Computed values

* Al2As3Ga2Sb [#42]: DFT (r2SCAN) (remark: doubtful: it includes the strain energy of another functional's geometry) energy of mixing ΔE_mix (reference states: GaAlAs2 and GaAlSb2, both in space group P-4m2) 20.02 meV per atom
* ordered ZnS0.5Se0.5 [#156], neutral Se vacancy (V_{Se}) (site 2 of 3), vs. pure elements, 36 atoms/cell: DFT (LDA) (remark: doubtful: it includes the strain energy of another functional's geometry) formation energy E_f 3.75 eV
* Ge2SbV [#160], (11-20) surface plane, 5.5 Å thick film: DFT (PBEsol) DOS near EF (about ±0.2 eV) 0.522 states/eV per atom
* Ag6As4Na3P2Sc3 [#150], neutral P vacancy (V_{P}), 36 atoms per supercell: r²SCAN+rVV10 (remark: doubtful: the moment doesn't fit the electron count, so bands are partly filled on this k-mesh) net spin magnetisation per cell 0.778 Bohr magnetons, highest spin magnetic moment among all atomic sites 0.129 Bohr magnetons
* fluorite CaF2, O-on-F substitution (O_{F}), site fraction 1/16: optB88-vdW net spin magnetisation per cell 1 Bohr magnetons, highest spin magnetic moment among all atomic sites 0.866 Bohr magnetons
* ordered SnS1.25Se0.75 [#6], 2D sheet, 1L: HSE06@PBE theoretical minimum vertical band gap 1.779 eV; vs experiment: bulk SnS1.25Se0.75 (alloy, P-3m1): optical gap 1.71 eV (300 K, piezoreflectance)
* S4SnTi [#74], (110) surface plane, 5.0 Å thick film: HSE03 electron affinity (EA) 5.04 eV
* FeB-type TiSi [Pnma], (100) surface, 16.3 Å film: DFT (LDA) DOS near EF (about ±0.2 eV) 0.506 states/eV per atom
* GeSb4SnTe8 [#8]: PET-OMat-S+D3(BJ) (machine-learned potential) atomic volume 31.0 Å^3/atom
* MoCrS4 [P-6m2]: r²SCAN+rVV10 theoretical largest eigenvalue gap in the neighborhood of the Fermi level 0.222 eV, theoretical ε(lowest unoccupied) − ε(highest occupied) 0.222 eV
* ordered CsI0.5Br0.5 [#139], Te-on-Br substitution (Te_{Br}), biaxial ε∥ = -0.8% on (001), doping level 1/8: AM05 net spin magnetisation per cell 1 Bohr magnetons, highest spin magnetic moment among all atomic sites 0.396 Bohr magnetons
* fcc Pt: CHGNet 0.3.0 (machine-learned potential) atomic volume 15.7 Å^3/atom; vs experiment: volume 15.09 Å³/atom (diffraction)
* CuHfZr [#107]: DFT (PBE) (remark: doubtful: it includes the strain energy of another functional's geometry) formation energy per atom -0.14 eV atom⁻¹
* AlCu3 [#11], Zn-on-Al substitution (Zn_{Al}), 25% Zn-doped: DFT (r2SCAN) unit-cell parameter a 4.269 Å, lattice constant b 2.707 Å, c-axis length 8.699 Å, ⟨dNN⟩ (dopant site, 12-fold coordination) 2.611 Å, volumetric strain based on volume per atom -0.582 %
* NbO5P [#129], neutral interstitial O (O_{i}), vs. pure elements, 28 atoms/cell: MACE-MPA-0 (machine-learned potential) formation energy E_f 1.37 eV
* ZrTi2N3 [I4/mmm], Hf substituting for Zr, 1 in 5: DFT (PBEsol) DOS near EF (about ±0.4 eV) 0.394 states/eV per atom